Computed values

compound	symmetry	case	observed	functional	remark	result
GaSn₁₁	Cm, no. 8	-2.4% (001) biaxial strain, out-of-plane dimension fixed	-	PBEsol	doubtful	E_strain 12.32 meV per atom
Li8FeZnGe3	R3c	-	-	PBE	-	ΔH_f -0.3 eV atom⁻¹
GaSe	C2/m, no. 12	-	GaSe (mixed γ-ε): smallest direct gap = 2.13 eV (single crystal, 1.5 K, at zone centre, mixed γ-ε stacking, exciton series fit)	rVV10	-	calculated smallest direct gap 1.337 eV
Eu₂Ni₁₂SiP₆	P6̄, no. 174	-	-	PBE+U	-	net magnetization 0.0 Bohr magnetons per atom
ordered Hg₀.₈Zn₀.₂S	I4̄m2, no. 119	-	-	Stillinger-Weber (force field)	-	arithmetic mean of the Voigt and Reuss shear moduli 21.81 GPa; VRH-averaged elastic modulus E 59.44 GPa; elastic stiffness coefficient c11 112.2 GPa; elastic stiffness coefficient c12 48.00 GPa; elastic stiffness coefficient c13 58.37 GPa; elastic stiffness coefficient c33 94.96 GPa
ZrSn₂Se₆	C2/m, no. 12	-	-	LAK	-	reciprocal of the direction-averaged inverse hole effective mass 0.361 m_0
ordered Ge₀.₅Si₀.₅O₂	C2, no. 5	biaxially strained by -1% in the (001) plane	-	LDA	-	E_strain 0.631 meV per atom; mean biaxial stress (tension positive) -0.759 GPa
pre-perovskite PbTiO3	I4/m	+2% uniaxial strain along [001]	-	HSE06	-	calculated smallest direct gap 3.579 eV
ZrSnN₂Cl₂	-	sheet, isotropic in-plane strain of -2%	-	PBEsol	-	average nearest-neighbor distance 2.279 Å; vertical height h between the lowest and highest atoms 6.544 Å; shortest N–X distance (X in the first shell) 2.057 Å; d_max from N to its first coordination shell 2.365 Å
Ca₃HgCu₂O₆	P2/m, no. 10	-	-	PBE	-	ΔH_f -1.6 eV atom⁻¹
BiTaSe4	-	sheet, -0.5% uniaxial strain in its plane, at right angles to a shortest lattice vector	-	PBEsol	-	electron work function 5.6 eV
Hf3S4Se2	Cm	+1% biaxial strain in the (010) plane	-	PBE+D3(BJ)	-	lattice parameter a 13.48 Å; lattice constant b 3.631 Å; lattice parameter c 8.701 Å; calculated density 6.631 g/cm^3; average nearest-neighbor distance 2.562 Å; shortest S–X distance (X in the first shell) 2.530 Å
Ge2Si3O10	C2	-	-	PBEsol+D3	-	reciprocal of the direction-averaged inverse hole effective mass 2.198 m_0
ordered Ge₀.₇₅Si₀.₂₅O₂	R3̄, no. 148	biaxially strained by -1% in the (101̄0) plane	-	rigid-ion Morse (force field)	-	E_strain 2.671 meV per atom; mean biaxial stress (tension positive) -5.088 GPa
IrCu	P6̄m2, no. 187	+2.25% (0001) biaxial strain, out-of-plane dimension fixed	-	PBE	-	mean density of states in a window of roughly ±0.2 eV centred on E_F 1.354 states/eV per atom; mean Fermi speed 2.691 10⁵ m/s; E_strain 21.92 meV per atom
ordered Na₀.₂₅Rb₀.₇₅H	Pmmm, no. 47	-1% [010] uniaxial strain	-	HSE06@PBE	-	calculated smallest direct gap 3.341 eV
GaAlAsSb	R3m, no. 160	-	-	LDA	-	ΔH_f -0.2 eV atom⁻¹
NbSTe	P6̄m2, no. 187	shear strain of +3.6% between the [11̄00] and [0001] directions	-	r2SCAN+D3(BJ)	-	mean density of states in a window of roughly ±0.2 eV centred on E_F 1.089 states/eV per atom; E_strain 0.732 meV per atom; τ 0.280 GPa
ordered Sn₀.₅Ge₀.₁₂₅Si₀.₃₇₅	Pm, no. 6	-	-	PBE	-	ΔH_f 0.1 eV atom⁻¹
rhombohedral Bi	R-3m	-0.5% biaxial strain in the (0001) plane	-	r²SCAN	-	lowest Γ-point phonon frequency excluding acoustic modes (imaginary reported as negative) 90.34 cm^-1
t-Te	-	-3% [11̄00] uniaxial strain	unstrained Te (P3121): highest zone-centre phonon = 141.2 cm⁻¹ (powder, Raman)	PBEsol+D4	without LO-TO splitting	top zone-centre optical mode 126 cm^-1
ScYAl₂N₄	P2/m, no. 10	-	-	PBEsol	-	mean atomic volume 11 Å³/atom
MgLaLuO4	I4mm	-	-	PBEsol	-	ΔH_f -3.2 eV atom⁻¹
wurtzite CdS	P6₃mc, no. 186	+1.6% (0001) biaxial strain, out-of-plane dimension fixed	-	SevenNet-0 (machine-learned potential)	-	E_strain 4.547 meV per atom; mean biaxial stress (tension positive) 1.660 GPa
Pb₃SnSTe₃	P4/mmm, no. 123	-	-	PBEsol	-	mean atomic volume 31 Å³/atom
TiVHg	I4mm, no. 107	same cell size and shape as ScVHg	-	PBE	-	degree of spin polarisation around E_F 4.80 %; largest local spin magnetic moment μ_spin 0.704 μ_B
PbGeAs₂	R3m, no. 160	-	-	SevenNet-l3i5 (machine-learned potential)	doubtful: it includes the strain energy of another functional's geometry	ΔH_f 0.0 eV atom⁻¹
Ag	Im3̄m, no. 229	-	-	optB88-vdW	-	mean density of states in a window of roughly ±0.2 eV centred on E_F 0.277 states/eV per atom; mean Fermi speed 14.23 10⁵ m/s; E − E_fcc 15.97 meV per atom
ordered Cd₀.₅Hg₀.₅Te	P3m1, no. 156	-	-	LDA	-	lowest Γ-point phonon frequency excluding acoustic modes (imaginary reported as negative) 22.12 cm^-1
AlB2-type NbB₂	-	biaxially strained by -1.2% in the (0001) plane	-	optB88-vdW	without LO-TO splitting	top zone-centre optical mode 794 cm^-1
MgSiO₃	Cm, no. 8	-	-	rigid-ion Morse (force field)	doubtful: it relaxed to a cell whose proportions differ from the given one's by over 8%	lowest Γ-point phonon frequency excluding acoustic modes (imaginary reported as negative) -156.5 cm^-1
SnO2	P3221	-	-	PBE	doubtful: it includes the strain energy of another functional's geometry	ΔE relative to P6422 -59.09 meV per atom